Calculated properties

1. Co3 Mn2 Pd1 in P3m1, No. 156, +4.5% [0001]/[11$\bar{2}$0] shear strain: GGA-PBEsol net spin moment 0.88 Bohr magnetons per atom
2. Co2 Ni1 Ru3 in P$\bar{3}$m1, No. 164, using the Fe$_3$Co$_2$Ni cell parameters: LDA density of states N(E) averaged over approximately E$_F$ ± 0.2 eV 1.479 states/eV per atom, largest local spin magnetic moment μ$_{spin}$ 0.000 Bohr magnetons
3. Cr2 Ga2 Sr1 in F222, No. 22: GGA-PBE unit-cell edge length a 6.157 Å, unit cell dimension b 10.77 Å, length of lattice vector c 13.66 Å
4. matlockite PbFCl, uniaxially strained by -3% along [001]: GGA-PBEsol static dielectric constant ε$_0$ 38.8
5. M'-YTaO4 in P2/c: SevenNet-0+D3(BJ) (machine-learned potential) average volume per atom 12.4 Å3/atom [experimental value: volume 12.22 Å³/atom (diffraction)]
6. S4 V1 W1 in P$\bar{6}$m2, No. 187: r²SCAN (remark: doubtful: it includes the strain energy of another functional's geometry) formation enthalpy -0.99 eV atom⁻¹
7. Al1 Co1 in P6$_3$/mmc, No. 194, using the CoCu cell parameters: GGA-PBE (remark: doubtful) net spin moment 0.04 Bohr magnetons per atom
8. ordered Sn$_{0.5}$Ge$_{0.5}$ in Pmna, No. 53, +0.5% equibiaxial strain in (001): GGA-PBEsol average volume per atom 28.6 Å3/atom
9. M'-LuTaO4 in P2/c: r²SCAN unit-cell edge length a 5.068 Å, unit cell dimension b 5.423 Å, length of lattice vector c 5.251 Å, density 9.719 g/cm^3, mean nearest-neighbor separation 1.972 Å, β (conventional cell) 96.13 degrees [experimental value: a = 5.237, b = 5.424, c = 5.058 Å (M'-type fergusonite, P2/a, ceramic, P2/a setting, powder XRD, on the paper's own axes); LuTaO4 (phase not stated): density 9.75 g/cm³]
10. Ba3 Mo4 O16 Sr1 in P1, No. 1, -0.75% equibiaxial strain in (010): GGA-PBEsol (remark: doubtful) electron effective mass 2.47 m_e
11. Ge1 Pt1 in P6$_3$mc, No. 186: MS2 (remark: doubtful: it includes the strain energy of another functional's geometry) formation enthalpy -0.08 eV atom⁻¹ [experimental value: Ge1 Pt1 (Pnma): formation enthalpy -0.4705 eV/atom (direct synthesis calorimetry)]
12. Mg1 O7 Zn6 in C2/m, No. 12: GGA-PBE (remark: doubtful) directional harmonic mean hole mass ⟨1/m$_h$*⟩⁻¹ 0.873 m_e